Computed values

When Th$_{2}$OsSn [#11] is calculated with the RPA on the volume (on r2SCAN's orbitals), the RPA equilibrium volume is 26.92 A^3/atom.
We ran the RPA on the volume (on r2SCAN's orbitals) on Rb$_{4}$H$_{4}$Te$_{2}$O$_{10}$·10H$_{2}$O [#2] and found that its RPA equilibrium volume is 10.64 A^3/atom.
When lithium hexahydroxostannate [#14] is calculated with the RPA on the volume (on r2SCAN's orbitals), the RPA equilibrium volume is 8.48 A^3/atom.
We ran the RPA on the volume (on PBEsol's orbitals) on tetrasodium orthosilicate [#2] and found that its RPA equilibrium volume is 12.79 A^3/atom. As measured, it has a volume of 12.71 Å³/atom (diffraction).
We ran the RPA on the volume (on r2SCAN's orbitals) on La$_{2}$PbTe [#166] and found that its RPA equilibrium volume is 34.77 A^3/atom.
When MgCdZn$_{2}$S$_{4}$ [#121] is calculated with the RPA on the volume (on r2SCAN's orbitals), the RPA equilibrium volume is 21.63 A^3/atom.
We ran the RPA on the volume (on r2SCAN's orbitals) on Fe2CoAl2B2 [Cmmm] and found that its RPA equilibrium volume is 10.05 A^3/atom.
When AgPt2Se3 [P-3m1] is calculated with the RPA on the volume (on r2SCAN's orbitals), the RPA equilibrium volume is 20.56 A^3/atom.
We ran the RPA on the volume (on r2SCAN's orbitals) on Mg$_{2}$CdZnS$_{4}$ [#121] and found that its RPA equilibrium volume is 22.29 A^3/atom.
When NaLaTiO$_{4}$ [#129] is calculated with the RPA on the volume (on PBEsol's orbitals), the RPA equilibrium volume is 13.19 A^3/atom.
When NaCuO [#139] is calculated with the RPA on the volume (on PBEsol's orbitals), the RPA equilibrium volume is 15.35 A^3/atom. Measurements on it find a volume of 15.27 Å³/atom (diffraction).
When LiCdCl$_{3}$ [#11] is calculated with the RPA on the volume (on r2SCAN's orbitals), the RPA equilibrium volume is 23.07 A^3/atom.
We ran the RPA on the volume (on r2SCAN's orbitals) on Cs$_{2}$Li$_{3}$GaO$_{4}$ [#72] and found that its RPA equilibrium volume is 14.79 A^3/atom.
We ran the RPA on the volume (on r2SCAN's orbitals) on hexagonal delafossite YCuO$_{2}$ and found that its RPA equilibrium volume is 15.37 A^3/atom.
When YB6 [Pm-3m] is calculated with the RPA on the volume (on r2SCAN's orbitals), the RPA equilibrium volume is 9.74 A^3/atom.